Within LDA, GaB<sub>2</sub>P<sub>3</sub> (space group Imm2, no. 44) is found to have a reciprocal of the direction-averaged inverse hole effective mass of 0.274 m_0, an arithmetic mean of the Voigt and Reuss shear moduli of 110.0 GPa, a VRH-averaged elastic modulus E of 260.4 GPa, a Poisson's ratio (Hill) of 0.183 and an empirically predicted hardness H<sub>V</sub> of 16.61 GPa.
Within PBEsol, Th<sub>4</sub>N<sub>4</sub>Br<sub>3</sub>Cl (space group I4mm, no. 107) is found to have a formation energy from the elements of -2.1 eV atom⁻¹.
Within HSE06, Hf2Ru (space group P4/mmm) (on the lattice of Ta2Ru) is found to have a calculated bandgap of 0.0 eV.
Within TPSS, rhombohedral NiF3 (space group R-3c) is found to have a calculated bandgap of 0.0 eV.
Within LDA, Sr<sub>2</sub>ZnTe<sub>2</sub>F<sub>2</sub> (space group P-4m2, no. 115) is found to have a softest optical mode frequency at q = 0 (negative if unstable) of 67.09 cm⁻¹.
YMoO<sub>3</sub> (space group Pnma, no. 62) (+2.4% [001] uniaxial strain, lateral dimensions fixed) was studied in PBEsol (remark: not the ground state), where its DOS within ~0.4 eV of E<sub>F</sub> equals 0.512 states/eV per atom, its electron spin polarization in an energy window around E<sub>F</sub> equals 26.52 % and its max. atomic spin moment m<sub>s</sub> equals 0.477 μB.
Sb<sub>4</sub>Te<sub>4</sub>SeS (space group P2/m, no. 10) was studied in r2SCAN (remark: doubtful: the gap is so narrow that the bands may be inverted), where its electron band mass equals 0.09 m_0.
Within PBEsol, TaNb5N6 (space group P-62m) is found to have a softest optical mode frequency at q = 0 (negative if unstable) of 163.5 cm⁻¹, a basal-plane ρ<sub>e</sub>-ph at 300 K of 20.96 micro-ohm cm, a ρ<sub>ph</sub>(300 K) along c of 14.34 micro-ohm cm, a λ<sub>e</sub>-ph of 0.187 and an electron mean free path at 300 K of 13.64 nm.
CuAu-type NbIr was studied in MACE-MPA-0 (machine-learned potential), where its mean atomic volume equals 16 Å3/atom. As measured, it has a volume of 15.67 Å³/atom (diffraction).
Within r2SCAN, GaAl<sub>5</sub>SbAs<sub>5</sub> (space group P3m1, no. 156) (-1.5% equibiaxial strain in (0001)) is found to have a mean atomic volume of 23 Å3/atom.
Within HISS, Mn<sub>3</sub>Ir (space group Pm-3m, no. 221) is found to have a DOS within ~0.2 eV of E<sub>F</sub> of 0.587 states/eV per atom, an electron spin polarization in an energy window around E<sub>F</sub> of -30.35 % and a max. atomic spin moment m<sub>s</sub> of 3.813 μB. In the lab, Mn3Ir (L12 (AuCu3 type), Pm-3m) shows an ordered moment of 2.6 μB (for Mn).
Within HSE06, Tl<sub>3</sub>In<sub>2</sub>Cl<sub>2</sub>Br<sub>3</sub> (space group Cm, no. 8) (-2.4% equibiaxial strain in (001)) is found to have a mean atomic volume of 36 Å3/atom.
ZrTiCu (space group Imma, no. 74) was studied in r2SCAN, where its mean atomic volume equals 17 Å3/atom.
Within HSE06, Ba<sub>2</sub>CaPbS<sub>4</sub> (space group P2/m, no. 10) (remark: doubtful: it includes the strain energy of another functional's geometry) is found to have a formation energy from the elements of -1.8 eV atom⁻¹.
ScAl<sub>2</sub>B<sub>2</sub>N<sub>5</sub> (space group Imm2, no. 44) was studied in r2SCAN, where its mean atomic volume equals 9 Å3/atom.
Within HSE06+D3(BJ), MgAl<sub>2</sub>Se<sub>4</sub> (space group R-3m, no. 166) (in the MgAl<sub>2</sub>S<sub>4</sub> lattice) is found to have a calculated minimum direct band gap of 2.853 eV.